Simulation summary

According to HSE06, monoclinic intermetallic La2AgIn3 (Cm, #8) has a volume of 27.5 Å³/atom.
According to SevenNet-l3i5 (machine-learned potential), Er2BiS2 (I4/mmm) (remark: doubtful: it relaxed to a cell whose proportions differ from the given one's by over 8%) has a volume of 26.4 Å³/atom.
At the PET-OMat-S+D3(BJ) (machine-learned potential) level, rhombohedral GaAl3BP5 (R3m, #160) shows a volume of 18.5 Å³/atom.
According to PET-OMat-S (machine-learned potential), rhombohedral InGeSb2 (R-3m, #166) has a volume of 26.8 Å³/atom.
According to LDA, Sn2Ge2S3Se (Cm) (-2% biaxial strain in the (001) plane) has a volume of 21.3 Å³/atom.
At the HSE06 level, hexagonal Lu2ZnC (lutetium zinc carbide) (P63/mmc, #194) (remark: doubtful: it relaxed to a cell whose proportions differ from the given one's by over 8%) shows a volume of 20.3 Å³/atom.
According to PET-OMAD-S (machine-learned potential), MgCd2S3 (I-4m2) (+1.5% uniaxial strain along [001]) has a volume of 24.0 Å³/atom.
According to PBEsol, A15 Nb3Sn (Pm-3n) has a volume of 18.2 Å³/atom. In experiments on it, the volume is 18.64 Å³/atom (diffraction).
According to HSE06, rhombohedral KHI2 (R-3m, #166) has a volume of 47.2 Å³/atom.
According to BEEF-vdW, tetragonal intermetallic La6ZnGaIn4 (I4/mmm, #139) has a volume of 30.0 Å³/atom.
According to PET-MAD-S 1.6 (machine-learned potential), trigonal Pb2SiGeC2 (P3m1, #156) has a volume of 19.2 Å³/atom.
At the r²SCAN level, triclinic Co2Ir2Sb4TeSe3 (P1, #1) shows a volume of 19.7 Å³/atom.
At the r²SCAN level, Cs2K2ZnP2 (R-3m) shows a volume of 38.7 Å³/atom.
At the SG4 level, monoclinic MgCdCuInSe4 (Cm, #8) shows a volume of 25.5 Å³/atom.
At the rVV10 level, SrMg2AuAg (Fmm2) shows a volume of 24.9 Å³/atom.
At the MACE-MPA-0 (machine-learned potential) level, Co2IrSi3 (P4/mmm) shows a volume of 11.4 Å³/atom.
According to PET-OMAD-S (machine-learned potential), monoclinic Sc6Bi2PS3 (C2/m, #12) has a volume of 20.1 Å³/atom.
At the HSE06 level, V5Mo3 (Cmmm) shows a volume of 13.9 Å³/atom.
At the PET-OMat-S (machine-learned potential) level, ZrTa2Rh9 (P-3m1) (-2% uniaxial strain along [11-20]) shows a volume of 14.8 Å³/atom.
At the optB88-vdW level, HfZrRu2Sb2 (P-4m2) (-1.2% uniaxial strain along [110]) shows a volume of 21.3 Å³/atom.
According to HISS, W2ZnO4 (Fd-3m) (-2.25% biaxial strain in the (111) plane) has a volume of 10.8 Å³/atom.
According to PET-OMat-S (machine-learned potential), tetragonal BeCN2 (I-42d, #122) has a volume of 9.6 Å³/atom.
At the PBEsol+D3(BJ) level, trigonal NaLiMgTe2 (sodium lithium magnesium telluride) (P3m1, #156) shows a volume of 25.8 Å³/atom.
According to r2SCAN+rVV10, monoclinic TlGaSSe (C2/m, #12) (uniaxially strained by -3% along [100]) has a volume of 25.1 Å³/atom.